DFT results

We ran HSE06 hybrid DFT on LuYSe2F2(11-20) (R-3m) (4.0 Å thick layer) and found that its ionization energy is 6.97 eV.
When C40 TaSi2 is calculated with DFT (PBEsol), the lattice constant a is 4.769 Å, the lattice constant c is 6.562 Å, the density is 9.138 g/cm³, the mean distance to the nearest neighbour is 2.569 Å and the shortest distance between two atoms is 2.553 Å. Measurements on it find a = 4.78, c = 6.564 Å (hexagonal) and a density of 9140 kg/m³ (C40).
We ran DFT (PBE) on a neutral vacant Ge site (site 2 of 4) in ordered Sn0.25Si0.25Ge0.5 (P3m1) (32-site supercell, all Δμ = 0 relative to the elemental phases) and found that its formation energy is 2.20 eV.
When Ag3CaLi2 (P-3m1) is calculated with DFT-LDA, the volume is 18.0 Å³/atom.
We ran vdW-DF-C09 on a neutral vacant W site (site 2 of 3) in ordered W0.75Mo0.25Te2 (Pmm2) (24-site supercell, all Δμ = 0 relative to the elemental phases) (remark: doubtful: it includes the strain energy of another functional's geometry) and found that its formation energy is 2.36 eV.
We ran HSE06@PBE on theta-Al2O3(100) (11.6 Å thick layer) and found that its theoretical smallest direct gap is 6.147 eV. When bulk Al2O3 (R-3c) is measured, the band gap is 8.8 eV.
When CoHfSi(110) (F-43m) (6.1 Å thick layer) is calculated with DFT (PBEsol), the density of states within about 0.2 eV of the Fermi level is 0.896 states/eV per atom and the largest spin moment on one atom is 0.000 μB.
When Rb substituting for Cs in CsHg2 (Fd-3m) (1 in 8) is calculated with r2SCAN meta-GGA (remark: doubtful), the substitution energy is -0.01 eV.